Simulation summary

tetragonal CsSeO4 [I4_1/amd, #141], (001)-oriented surface, 3.6 Å film
functional: r2SCAN
work function φ: 7.68 eV

monoclinic Fe5Co2 [C2/m, #12], (110)-oriented surface, 11.5 Å film
functional: PBEsol
work function φ: 4.59 eV

PdSe2 [Pa-3], (010) surface, 9.4 Å film
functional: r2SCAN
work function φ: 4.96 eV
measured: PdSe2 (puckered pentagonal layered, Pbca): work function = 4.88 eV (film, 20 layers, Kelvin probe force microscopy)

rhombohedral HfTiC2 [R-3m, #166], (11-20)-oriented surface, 7.8 Å film
functional: LDA
work function φ: 4.13 eV

Cr2NCl [P3m1], (11-20) surface, 9.4 Å film
functional: PBE
work function φ: 4.57 eV

cubic CaCd3 [Pm-3m, #221], (111)-oriented surface, 5.3 Å film
functional: revPBE
work function φ: 3.02 eV

tetragonal TaNbC2 [P4/mmm, #123], (110)-oriented surface, 6.7 Å film
functional: PBE
work function φ: 3.46 eV

trigonal ZrTi2N3 [P-3m1, #164], (10-10)-oriented surface, 10.6 Å film
functional: PBEsol
work function φ: 4.02 eV

Pt2Mo-type VNi2, (001)-oriented surface, 11.4 Å film
functional: PBE
work function φ: 4.86 eV

LiOsO3 [R-3c], (11-20) surface, 5.1 Å film
functional: PBEsol
work function φ: 5.08 eV

monoclinic WMo [P2_1/m, #11], (001)-oriented surface, 10.4 Å film
functional: AM05
work function φ: 3.65 eV

HfNbSe4 [P2/m], sheet, 1 layer
functional: LDA
work function φ: 5.23 eV

AuIn, thin film exposing the (110) face, about 8 Å thick, with Cu for the outermost Au
functional: PBEsol
work function φ: 4.33 eV

NiSi2 [Fm-3m], (111) surface, 18.7 Å film
functional: WC
work function φ: 4.56 eV
measured: NiSi2 (Fm-3m): work function = 5.03 eV

HfSe2, bismuth on the hafnium site in a sheet, 1 in 12
functional: PBEsol
remark: doubtful: the k-mesh, or the interpolation on it, may be too coarse
work function φ: 5.71 eV

orthorhombic La2GaAl2As [Imm2, #44], (010)-oriented surface, 8.7 Å film
functional: r2SCAN
work function φ: 3.19 eV